formula & symmetry & case & method & remark & result & measured \\
\hline
HfSnS$_{4}$ & P3m1 & - & LDA & - & calculated largest energy gap near the Fermi level 1.034 eV; calculated energy separation between the highest filled and lowest empty states 1.034 eV & - \\
MnSe & R-3m & neutral Mn$_{i}$ center, 28-atom cell & r2SCAN+rVV10 & - & calculated largest energy gap near the Fermi level 0.277 eV; calculated energy separation between the highest filled and lowest empty states 0.000 eV & undoped MnSe (NaCl type, Fm-3m): band gap 2.5 eV \\
ordered GaTe$_{0.75}$S$_{0.25}$ & P3m1 & under -2% of biaxial strain in the (0001) plane & r2SCAN+D3(BJ) & - & calculated largest energy gap near the Fermi level 0.861 eV; calculated energy separation between the highest filled and lowest empty states 0.861 eV & - \\
Mg$_{3}$Cd$_{3}$SeTe$_{5}$ & P3m1 & Ga$_{Mg}$ center (site 2 of 3), 1 in 9 & HSEsol & doubtful & calculated largest energy gap near the Fermi level 0.971 eV; net μ$_{spin}$ per cell 0.500 Bohr magnetons; largest on-site spin moment 0.137 Bohr magnetons & - \\
sillimanite (Al$_{2}$SiO$_{5}$) & Pnma & P$_{O}$ center (next to 1 Si), 1 in 20 & HSE & - & calculated largest energy gap near the Fermi level 2.339 eV; calculated energy separation between the highest filled and lowest empty states 1.814 eV; net μ$_{spin}$ per cell 1 Bohr magnetons; largest on-site spin moment 0.379 Bohr magnetons & undoped Al2SiO5 (Pnma): band gap 9.1 eV (single crystal, XPS valence edge plus core-level electron energy loss onset) \\
GeSi2N4 & Pm & Ga substituting for Ge (site 1 of 2), 1 in 4 & GGA-PBEsol & - & calculated largest energy gap near the Fermi level 3.613 eV; calculated energy separation between the highest filled and lowest empty states 0.000 eV & - \\
rhombohedral LiNbO$_{3}$ & R3c & Ta$_{Nb}$ center, 1 in 8 & HSE06@PBE & - & calculated largest energy gap near the Fermi level 5.471 eV; calculated energy separation between the highest filled and lowest empty states 5.471 eV & undoped LiNbO3 (trigonal, R3c): band gap 4.0 eV \\
NaBiSn$_{2}$O$_{6}$ & R3 & neutral Va$_{Sn}$ center (site 1 of 2), 30-atom cell & GGA-PBEsol & - & calculated largest energy gap near the Fermi level 0.826 eV; calculated energy separation between the highest filled and lowest empty states 0.599 eV & - \\
BN & - & Ge$_{B}$ center in a sheet, 1 in 16 & r2SCAN+rVV10 & - & calculated largest energy gap near the Fermi level 3.016 eV; calculated energy separation between the highest filled and lowest empty states 1.528 eV & - \\
LiBaGaF6 & P312 & neutral H interstitial, 27-atom cell & rSCAN & - & calculated largest energy gap near the Fermi level 3.773 eV; calculated energy separation between the highest filled and lowest empty states 3.773 eV & - \\
ordered In$_{0.25}$Ga$_{0.75}$S & P3m1 & Zn$_{In}$ center, 1 in 4 & HSE03 & - & calculated largest energy gap near the Fermi level 1.611 eV; calculated energy separation between the highest filled and lowest empty states 0.000 eV & - \\
In2AlP2Sb & Imm2 & - & r2SCAN+D3(BJ) & - & calculated largest energy gap near the Fermi level 0.691 eV; calculated energy separation between the highest filled and lowest empty states 0.691 eV & - \\
ordered Ge$_{0.75}$Si$_{0.25}$O$_{2}$ & P2/m & - & HSE & - & calculated largest energy gap near the Fermi level 3.697 eV; calculated energy separation between the highest filled and lowest empty states 3.697 eV & - \\
AlBN$_{2}$ & P-4m2 & neutral Va$_{N}$ center, 32-atom cell & SCAN & - & calculated largest energy gap near the Fermi level 1.857 eV; calculated energy separation between the highest filled and lowest empty states 0.624 eV & - \\
HfTi$_{2}$Si$_{3}$C$_{6}$ & P31m & neutral Va$_{Si}$ center, 36-atom cell & GGA-PBE & - & calculated largest energy gap near the Fermi level 0.852 eV; calculated energy separation between the highest filled and lowest empty states 0.090 eV & - \\
cristobalite-type BPO$_{4}$ & - & neutral O$_{i}$ center, 48-atom cell & LAK & - & calculated largest energy gap near the Fermi level 5.865 eV; calculated energy separation between the highest filled and lowest empty states 5.865 eV & - \\
Mg$_{2}$CdZnTe$_{4}$ & Pm & neutral Te$_{Mg}$ center (site 1 of 2), 32-atom cell & HSE06@PBE & - & calculated largest energy gap near the Fermi level 1.334 eV; calculated energy separation between the highest filled and lowest empty states 1.334 eV & - \\
ordered Ga$_{0.5}$Al$_{0.5}$As & P3m1 & Ge$_{Al}$ center, under -0.8% of biaxial strain in the (0001) plane, 1 in 9 & GGA-PBE & - & calculated largest energy gap near the Fermi level 0.681 eV; calculated energy separation between the highest filled and lowest empty states 0.000 eV & - \\
MgZnSiO$_{4}$ & Imma & Ga$_{Si}$ center, 1 in 4 & LDA & doubtful & calculated largest energy gap near the Fermi level 2.836 eV & - \\
ordered BeSe$_{0.75}$S$_{0.25}$ & P-43m & neutral Va$_{Be}$ center, 64-atom cell & mBJ & - & calculated largest energy gap near the Fermi level 3.050 eV; calculated energy separation between the highest filled and lowest empty states 0.082 eV & - \\
SiGe & P3m1 & - & HSE & - & calculated largest energy gap near the Fermi level 1.225 eV; calculated energy separation between the highest filled and lowest empty states 1.225 eV & Si0.5Ge0.5 (alloy, amorphous): optical gap 1.45 eV (film, hydrogenated a-Si,Ge:H, about 50 at.% Ge, glow discharge, Tauc plot) \\
t-HfO$_{2}$ & - & - & mBJ & - & calculated largest energy gap near the Fermi level 6.407 eV; calculated energy separation between the highest filled and lowest empty states 6.407 eV & HfO2 (phase not stated): band gap 6.0 eV (gate dielectric) \\
MgO & - & neutral Va$_{O}$ center, 54-atom cell & revTPSS & - & calculated largest energy gap near the Fermi level 2.851 eV; calculated energy separation between the highest filled and lowest empty states 2.851 eV & undoped MgO (rock salt, Fm-3m): band gap 7.7 eV \\
B$_{2}$NP & P3m1 & neutral P$_{N}$ center, 36-atom cell & PBE+D2 & - & calculated largest energy gap near the Fermi level 0.439 eV; calculated energy separation between the highest filled and lowest empty states 0.439 eV & - \\